DFT results

Q: What does vdW-DF-C09 give for BaPbAl4Se4Te4 [C222]?
A: The average volume per atom is 30.3 Å³/atom.

Task: estimate the SevenNet-l3i5 (machine-learned potential) result for Ba₃SrTa₂O₉ [P6₃/m] (+0.8% biaxial strain in the (0001) plane).
Answer: average volume per atom 17.2 Å³/atom
As measured, unstrained Ba3SrTa2O9 (P63/m) has a volume of 16.35 Å³/atom (diffraction).

Q: What does MACE-MPA-0+D3(BJ) (machine-learned potential) give for AgSbS₂ [Pnma]?
A: The average volume per atom is 23.1 Å³/atom.
As measured, AgSbS2 (C2/c) has a volume of 23.17 Å³/atom (diffraction).

Q: What does r²SCAN-L give for SrSnS₃ [Pm3̄m]?
A: The average volume per atom is 25.0 Å³/atom.

Q: What does BEEF-vdW give for rock-salt SnSb [Fm-3m]?
A: The average volume per atom is 30.5 Å³/atom.
Experimentally, it has a volume of 28.79 Å³/atom (diffraction).

Q: What does PET-OMat-S (machine-learned potential) give for Ti3Sb [Pm-3n] (-0.8% biaxial strain in the (001) plane)?
A: The average volume per atom is 17.6 Å³/atom.
Experiment gives unstrained Ti3Sb (Pm-3n) a volume of 17.76 Å³/atom (diffraction).

Task: estimate the PET-MAD-S 1.6 (machine-learned potential) result for VPd₂ [Immm] (-2% biaxial strain in the (010) plane).
Answer: average volume per atom 13.9 Å³/atom
When unstrained VPd2 (Immm) is measured, the volume is 14.18 Å³/atom (diffraction).

Q: What does GGA-PBEsol give for AgFe₂SbTe₄ [Aem2] (+2.4% biaxial strain in the (001) plane)?
A: The average volume per atom is 29.3 Å³/atom.

Task: estimate the HSE result for Li₈SnGeO₈ [Amm2].
Answer: average volume per atom 10.0 Å³/atom

Task: estimate the SevenNet-l3i5 (machine-learned potential) result for Sc5AgS8 [F-43m] (-0.5% biaxial strain in the (111) plane).
Answer: average volume per atom 22.2 Å³/atom

Task: estimate the rigid-ion Morse (force field) result for Ba₃ZrTi₂O₉ [Amm2] (+1% biaxial strain in the (001) plane).
Answer: average volume per atom 13.7 Å³/atom

Task: estimate the HISS result for GaPO₄ [I4₁/a] (at 6 GPa).
Answer: average volume per atom 10.0 Å³/atom
In the lab, GaPO4 (P3121) at ambient pressure shows a volume of 12.74 Å³/atom (293 K, diffraction).